1. M'-type TaLuO4: PET-OMAD-S (machine-learned potential) (remark: doubtful: this method may have relaxed the cell to another structure than the given one) bulk modulus B 123 GPa
2. cubic SnGe3Te4 (Pm-3m): LDA ω_max(Γ) of the simulation cell 130.8 cm-1
3. cubic Cd3MgS4 (P-43m), biaxially strained by -0.8% in the (001) plane: HSE06 calculated bandgap energy 2.6 eV
4. trigonal Al2SrGe2O8 (P-3): rigid-ion Morse (force field) bulk modulus B 80 GPa
5. tetragonal VTi2Si2 (P4/mbm), uniaxially strained by +0.5% along [110]: HSE06 lowest zone-centre optic mode frequency (negative when imaginary) 143.5 cm-1
6. LaScSe2 (R3m), on the lattice of YScSe2: r²SCAN DOS within ~0.2 eV of E_F 0.339 states/eV per atom, Fermi velocity averaged over the Fermi surface 3.508 10⁵ m/s, Drude plasma energy ħω_p averaged over directions 2.406 eV, ρ_0λ averaged over transport directions 36.89 10⁻¹⁶ Ω m², basal-plane ρλ 32.15 10⁻¹⁶ Ω m², ρλ figure of merit for c-axis transport 52.35 10⁻¹⁶ Ω m²
7. monoclinic WP2, biaxially strained by +1.5% in the (100) plane: GGA-PBEsol (remark: without LO-TO splitting) highest Γ-point phonon frequency 485 cm-1 [lab value: unstrained WP2 (C2/m): highest zone-centre phonon = 508 cm⁻¹ (single crystal, Raman scattering)]
8. rhombohedral BiCu2CsCl6 (R-3): r²SCAN (remark: doubtful) hole effective mass m_h* harmonically averaged over directions 3.296 m₀
9. rhombohedral CuNiIrBa (R3m), (0001)-plane biaxial strain: +1.6%, cell clamped out of plane: GGA-PBEsol (remark: without LO-TO splitting) highest Γ-point phonon frequency 226 cm-1
10. Ti3Nb2Pd (P4/mmm): GGA-PBEsol DOS within ~0.2 eV of E_F 1.278 states/eV per atom, G_Hill 41.67 GPa, modulus of elasticity (Hill average) 114.7 GPa, elastic stiffness coefficient c11 193.9 GPa, elastic stiffness coefficient c12 146.6 GPa, elastic stiffness coefficient c13 123.0 GPa
11. tetragonal Ag2Mg2Ca (I4/mmm): PET-MAD-S 1.6 (machine-learned potential) bulk modulus B 47 GPa
12. epsilon-Bi2O3 (Pccn), biaxially strained by +1.5% in the (100) plane: r²SCAN+D3(BJ) ⟨ε_∞⟩ 5.096, directionally averaged long-wavelength refractive index 2.257 [lab value: unstrained Bi2O3 (cubic): refractive index = 2.42 (at 589 nm)]
13. tetragonal AlRhMoNb (P4mm): r²SCAN density ρ 8.583 g/cc, mean nearest-neighbor separation 2.680 Å, a 3.178 Å, cell parameter along the c axis 6.105 Å, average distance from the Mo site to its 13 nearest neighbors 2.869 Å
14. tetragonal TaHfScO6 (P42nm): BLYP calculated bandgap energy 3.5 eV
15. cubic AgNa3Cl3Br (Pm-3m): PET-MAD-S 1.6 (machine-learned potential) volume 23 A^3/atom
16. rhombohedral Al4InAs2P3 (R3m): optB86b-vdW volume 23 A^3/atom